1. C38-type manganese aluminum germanide, +2% biaxial strain in the (110) plane, other dimensions held: r²SCAN (remark: without LO-TO splitting) ω_max(Γ) 318 cm^-1
2. MoNi2 (Immm), on the lattice of MoPt2: EAM (force field) (remark: without LO-TO splitting) ω_max(Γ) 147 cm^-1
3. epsilon-bismuth oxide (Pccn), +1.5% biaxial strain in the (100) plane: r²SCAN (remark: without LO-TO splitting) ω_max(Γ) 608 cm^-1
4. RbCaSbI6 (P312): r²SCAN (remark: without LO-TO splitting) ω_max(Γ) 185 cm^-1
5. AgAlS2 (P63/mmc): PBEsol (remark: without LO-TO splitting) ω_max(Γ) 490 cm^-1
6. W3Pd (Pm-3n): PET-OMat-S (machine-learned potential) (remark: without LO-TO splitting) ω_max(Γ) 232 cm^-1
7. HfMoNb2Ge2 (I4mm): r²SCAN (remark: without LO-TO splitting) ω_max(Γ) 308 cm^-1
8. RuIrGa2 (Fm-3m): PBEsol (remark: without LO-TO splitting) ω_max(Γ) 221 cm^-1
9. PbSnSSe (R3m), +1.6% uniaxial strain along [1-100]: vdW-DF2 (remark: doubtful: the cells may differ in a second way, such as a distortion that only some of them made, so their differences needn't come from the stated change; without LO-TO splitting) ω_max(Γ) 214 cm^-1
10. SrCaAu2Ga2 (P-3m1): rev-vdW-DF2 (remark: without LO-TO splitting) ω_max(Γ) 197 cm^-1
11. InAl3As3Bi (P3m1): PBEsol (remark: without LO-TO splitting) ω_max(Γ) 353 cm^-1
12. In3NP2 (C222): r²SCAN (remark: without LO-TO splitting) ω_max(Γ) 473 cm^-1
13. RhAg4 (I4/m): HSE06 (remark: without LO-TO splitting) ω_max(Γ) 167 cm^-1
14. SrZnO2 (strontium zinc oxide) (Pnma): PBEsol (remark: without LO-TO splitting) ω_max(Γ) 630 cm^-1
15. SbAlSe3 (R3m): rVV10 (remark: without LO-TO splitting) ω_max(Γ) 301 cm^-1
16. Sc2AgSn (Fm-3m): PET-OMat-S (machine-learned potential) (remark: without LO-TO splitting) ω_max(Γ) 195 cm^-1
17. L12 Ni3Ga: MACE-MPA-0 (machine-learned potential) (remark: without LO-TO splitting) ω_max(Γ) 252 cm^-1
18. Co2PtNiAlSi (I212121), -0.5% biaxial strain in the (100) plane: PET-OMAD-S (machine-learned potential) (remark: without LO-TO splitting) ω_max(Γ) 441 cm^-1
19. AuAg2In (Pmmm): PBEsol (remark: without LO-TO splitting) ω_max(Γ) 154 cm^-1
20. Pb4SnSTe4 (R-3m): PET-OMAD-S (machine-learned potential) (remark: without LO-TO splitting) ω_max(Γ) 182 cm^-1
21. InN (indium nitride) (P-6m2): PET-OMat-S (machine-learned potential) (remark: without LO-TO splitting) ω_max(Γ) 279 cm^-1; vs expt.: InN (F-43m): highest zone-centre phonon 457 cm⁻¹ (film, Raman scattering)
22. Mg5Ni (P4/mmm): PBEsol (remark: without LO-TO splitting) ω_max(Γ) 288 cm^-1
23. KPH2 (Imm2): HSE06 (remark: without LO-TO splitting) ω_max(Γ) 2354 cm^-1
24. Li5PSe (P4/mmm): MACE-MPA-0 (machine-learned potential) (remark: without LO-TO splitting) ω_max(Γ) 445 cm^-1